Calculated properties

r2SCAN meta-GGA predicts that triclinic CuGe15Te8Se8 (P1) has a calculated band gap E_g of 0.00 eV. r2SCAN meta-GGA gives triclinic TaHf15C8N8 (P1) a calculated band gap E_g of 0.00 eV. r2SCAN meta-GGA gives orthorhombic VHf16Sc7N16 (Fmmm) a calculated band gap E_g of 0.00 eV. r2SCAN meta-GGA gives triclinic Lu11Y12TaO48 (P1) a calculated band gap E_g of 3.91 eV. HSE06 hybrid DFT predicts that rhombohedral Na8Si7O18 (R-3m) has a calculated band gap E_g of 6.50 eV. r²SCAN0 gives Ca8NiPt7F48 (R-3) a calculated band gap E_g of 3.89 eV. GW (G0W0 from r²SCAN) predicts that monoclinic SnGaInO5 (P2/m) (start: r²SCAN) has a calculated band gap E_g of 3.88 eV. optB86b-vdW predicts that monoclinic Al15As17S48 (Cm) (NSP calculation) has a calculated band gap E_g of 0.95 eV. Measurements on NaSbS2 (C2/c) find a band gap of 1.73 eV (monoclinic, powder, 300 K, UV-Vis diffuse reflectance). HSE06 hybrid DFT gives alpha-sodium antimony disulfide a calculated band gap E_g of 1.55 eV. In the lab, CdGeAs2 (I-42d) shows a band gap of 0.57 eV. HSE06 hybrid DFT predicts that chalcopyrite cadmium germanium arsenide has a calculated band gap E_g of 0.52 eV. Experimentally, Ca3Ti2O7 (Cmc21) has a band gap of 3.94 eV (single crystal, 300 K, optical absorption). HSE06 hybrid DFT predicts that Ca3Ti2O7 (I4/mmm) has a calculated band gap E_g of 3.40 eV. r2SCAN meta-GGA gives orthorhombic Cd3LaAs3 (Ama2) a calculated band gap E_g of 0.71 eV. r²SCAN+rVV10 predicts that hexagonal Cs3OBr (P63/mmc) has a calculated band gap E_g of 2.21 eV. DD-r²SCANH with spin-orbit coupling gives rhombohedral ScSb3Te6 (R-3m) a calculated band gap E_g of 0.78 eV. HSE06 hybrid DFT predicts that rhombohedral CuGePS (R3m) has a calculated band gap E_g of 0.63 eV. HSE06 hybrid DFT gives trigonal V2ScCs3O8 (P-3m1) a calculated band gap E_g of 4.71 eV. r2SCAN meta-GGA predicts that monoclinic SnY3Se2 (C2/c) has a calculated band gap E_g of 0.00 eV. HSE06 hybrid DFT predicts that triclinic K3SiO3NH2 (P-1) has a calculated band gap E_g of 5.28 eV. r2SCAN meta-GGA gives monoclinic VCd31Se32 (C2/m) a calculated band gap E_g of 0.00 eV. HSE06 hybrid DFT gives cubic Sn2Cs2O3 (I213) a calculated band gap E_g of 2.21 eV. HSE06+D3 predicts that monoclinic SnCd3Rb2P4 (Cm) has a calculated band gap E_g of 0.18 eV. r²SCANh predicts that monoclinic Ag3RbTe2 (C2/m) has a calculated band gap E_g of 1.15 eV. DD-r²SCANH with spin-orbit coupling gives Zn4SeS3 (P-43m) a calculated band gap E_g of 3.49 eV. HSE06 hybrid DFT gives Sc2ZrN2 (Immm) a calculated band gap E_g of 0.00 eV.